Within r²SCAN+D3(BJ), Mo4 S1 Se1 Te6 (Pm) (+1% uniaxial strain along [010]) is found to have a direction-averaged hole mass mh (harmonic mean) of 1.275 m_0, an E(ε) − E(0) of 0.900 meV per atom and a σ_uniaxial (tensile > 0) of 1.298 GPa. Within DFT-PBEsol, ordered MgS₀.₅Te₀.₅ (P3m1) (-1% biaxial strain in the (0001) plane) is found to have a length of lattice vector a of 4.250 angstrom, a lattice constant c of 13.94 angstrom, a calculated density of 3.171 g/cm3, a mean distance to the closest neighbouring atom of 2.549 angstrom, a distance from tellurium to the closest atom in its first coordination shell of 2.705 angstrom and a longest Te–X distance (X = first-shell neighbor) of 2.798 angstrom. In2Ga3Sb5 (R3m) (-1% biaxial strain in the (0001) plane) was studied in DFT-PBE, where its E(ε) − E(0) equals 1.853 meV per atom and its average in-plane stress (σxx + σyy)/2 (tensile > 0) equals -0.897 GPa. As2 Be2 Mg1 (P3̄m1) was studied in DFT-PBE, where its computed min. direct gap equals 2.439 eV. α-CaF₂ (+1% uniaxial strain along [001]) was studied in PBE+D2, where its average ε∞ equals 2.281. When unstrained CaF2 (Fm-3m) is measured, the electronic permittivity is 2.06. Hf1 Pt1 S2 Se2 (Pm) was studied in HSE06@PBE, where its computed min. direct gap equals 1.347 eV. Ag1 Rb5 Te3 (P6̄2m) was studied in DFT-PBEsol, where its C11 equals 20.59 GPa, its C12 equals 16.92 GPa, its C13 equals 0.17 GPa, its C33 equals 17.29 GPa and its C44 equals -2.55 GPa. Within optB86b-vdW, Bi1 In1 O3 (C2/m) is found to have an effective mass of electrons of 0.30 m_0. Within DFT-PBEsol, TiSi4C5 (I-4m2) is found to have a heat of formation of -0.17 eV/atom. trigonal Te was studied in DFT-r2SCAN (remark: doubtful: it relaxed to a cell whose proportions differ from the given one's by over 8%), where its bulk modulus B equals 17 GPa. In the lab, it shows a bulk modulus of 22 GPa (trigonal). Ag1 Cu2 Pt1 (P2/m) (+2% biaxial strain in the (001) plane) was studied in DFT-PBEsol, where its volume equals 14.2 Å³ per atom. Within DFT-PBEsol, Co1 Fe1 Mn1 Ni1 (Pmmm) is found to have a density of electronic states g(E) within roughly 0.2 eV on either side of the Fermi level of 1.402 states/eV per atom, a degree of spin polarisation around EF of 37.16 % and a maximum atom-resolved spin moment of 1.635 μ_B. ordered Sn₀.₅Ge₀.₅ (Fm3̄m) was studied in DFT-PBE (remark: without LO-TO splitting), where its highest optical phonon frequency at Γ equals 126 cm-1. Within DFT-PBE, Ba1 K2 Si4 (Ima2) is found to have a volume of 30.9 Å³ per atom. ordered Ga₀.₅Al₀.₅Bi (P3m1) (-1.6% uniaxial strain along [0001]) was studied in DFT-PBEsol, where its length of lattice vector a equals 4.488 angstrom, its lattice constant c equals 7.239 angstrom, its calculated density equals 6.768 g/cm3, its mean distance to the closest neighbouring atom equals 2.732 angstrom, its distance from bismuth to the closest atom in its first coordination shell equals 2.726 angstrom and its longest Bi–X distance (X = first-shell neighbor) equals 2.744 angstrom. Al2 In1 Ni1 (P2/m) (+1.2% biaxial strain in the (001) plane) was studied in DFT-PBE, where its longest In–X distance (X = first-shell neighbor) equals 3.091 angstrom and its (001) out-of-plane strain equals -0.717 %. Within RPBE, Ba1 In2 (P4/nmm) is found to have a volume of 37.0 Å³ per atom. Within DFT-r2SCAN, ordered W₀.₇₅Mo₀.₂₅ (Cmmm) is found to have a volume of 15.9 Å³ per atom. Pt1 Sn4 (P4/nbm) was studied in DFT-PBEsol, where its volume equals 23.5 Å³ per atom. Experimentally, Pt1 Sn4 (Ccce) has a volume of 23.39 Å³/atom (diffraction). Within RPBE, orthorhombic MgSiN₂ (Pna2₁) (+1% biaxial strain in the (010) plane) is found to have an effective mass of electrons of 0.35 m_0. Within HSE06@PBE, F10 Hf1 Sr3 (Pmmm) is found to have a computed VBM–CBM gap of 7.66 eV. C1 Ge1 Pb1 Sn1 (Pmm2) was studied in optB88-vdW, where its heat of formation equals 0.78 eV/atom. Within MACE-MPA-0 (machine-learned potential), PdPtGe2 (P4mm) is found to have a heat of formation of -0.38 eV/atom. ordered HfS₀.₂₅Se₁.₇₅ (Cm) was studied in LAK, where its computed min. direct gap equals 0.889 eV. B1 Ga1 In4 N6 (Cm) was studied in GFN1-xTB (tight binding), where its lowest optical-branch frequency at the BZ center (negative for an imaginary mode) equals 83.78 cm-1. Cu2 Mn1 Nb2 O8 (C2/c) was studied in PBE+U, where its magnetic moment per atom equals 0.23 Bohr magnetons per atom. Hf1 Li2 Pb1 Se4 (Pmm2) (at 2 GPa) was studied in GLLB-SC (remark: doubtful), where its direction-averaged hole mass mh (harmonic mean) equals 0.628 m_0. Within DFT-PBEsol, Ge1 O6 Si2 (C222) is found to have a volume of 14.9 Å³ per atom. Within HSEsol, In2 O6 Sn1 Zn1 (P6̄m2) is found to have a computed min. direct gap of 0.173 eV. ordered In₀.₅Al₁.₅O₃ (Cm) (+1.6% biaxial strain in the (001) plane) was studied in DFT-PBEsol, where its length of lattice vector a equals 11.22 angstrom, its cell length b equals 3.018 angstrom, its lattice constant c equals 6.257 angstrom, its calculated density equals 4.754 g/cm3, its mean distance to the closest neighbouring atom equals 1.864 angstrom and its distance from indium to the closest atom in its first coordination shell equals 2.020 angstrom. Within GLLB-SC, ordered In₀.₇₅Ga₀.₂₅Se (P3m1) (+1% biaxial strain in the (0001) plane) is found to have a computed min. direct gap of 0.628 eV. As2 Nb1 O8 Ta1 (Pm) was studied in optB88-vdW, where its computed VBM–CBM gap equals 1.96 eV.